First-principles data

* Bi5Pb15Tl7O (R3m), (10-14) facet: r2SCAN+rVV10 surface energy γ 0.49 J/m2
* Cu (Fm-3m): r²SCAN net magnetization 0.00 μ_B/atom
* Pt2Ru (P-3m1): r²SCAN ΔH_f 0.03 eV atom⁻¹
* V8Hf3CuO24 (P-1): HSE crystallographic density D_x 4.77 g/cc, decomposition energy (negative if stable) 52 meV/atom
* YNaP2S6 (C2): DD-r2SCANH with spin-orbit coupling DD-r2SCANH minimum direct gap minus fundamental gap 0.02 eV
* In4S3 (Pnnm): HSE calculated bandgap energy 1.13 eV
* Rb2ZnSiTe2Se2 (P-421m): r2SCAN+rVV10 average volume per atom 30.2 A^3/atom
* NbLuBa2O6 (Fm-3m): DFT-LDA shear modulus G 97 GPa, Young modulus 244 GPa
* PbCu2Ni4Mo (I-4m2): r²SCAN shear modulus G 35 GPa, Young modulus 95 GPa
* BeCd3O4 (Pmn21): HSE average volume per atom 13.2 A^3/atom
* V2TeO7 (P212121), (001) surface: r²SCAN VBM depth below vacuum 7.89 eV
* Tl2VO8As (I-4): r2SCAN+rVV10 net magnetization 0.00 μ_B/atom
* ZnPtHfMg (F-43m): r²SCAN average volume per atom 16.4 A^3/atom
* Ni2TiMgSb2 (I-42d): HSE calculated min. direct gap 0.53 eV, crystallographic density D_x 6.87 g/cc, decomposition energy (negative if stable) -90 meV/atom; vs measured: Ni2TiMgSb2 (alloy, F-43m): band gap 0.22 eV (thermal activation of electrical conductivity)
* VNbTi3O11 (P21/m): HSE calculated min. direct gap 3.00 eV, calculated E_g^SOC 2.30 eV
* Cu7O8 (P-1): a learned potential, on a structure that the potential relaxed and DFT didn't mean atomic volume of the structure optimised with a machine-learned potential and not with DFT 10.04 A^3/atom, E_f (MLIP energy and geometry, not DFT-relaxed) -0.623 eV atom⁻¹, ML-potential decomposition energy (negative if stable, structure relaxed by the potential and not by DFT) 94 meV/atom
* SrCa(O2)2 (C2/m): r²SCAN ΔH_f -2.09 eV atom⁻¹
* NaNb9C6S6 (P-31m), (0001) surface: the study of adsorption in HSE06 (starting from r2SCAN's structures) HSE06 ΔE_ads(O) 1.62 eV
* WTi4N5 (I4/m), (001) facet, sites: 2: RPA, on RPBE's structures ΔE_ads of CO at the RPA level -1.26 eV
* Sn3Mg2Se6S2 (P213): HSE calculated bandgap energy 1.51 eV
* InBiK2S4 (P2/c), (10-1) facet: r2SCAN+rVV10 surface energy γ 0.36 J/m2
* Cr2Sc2C3 (C2/m): r²SCAN bulk modulus 171 GPa
* (H3O)8HgSn3Cl24·32H2O (P-1): HSE calculated E_g^SOC 1.42 eV
* CdAu2Pt2 (R-3m): r²SCAN net magnetization 0.00 μ_B/atom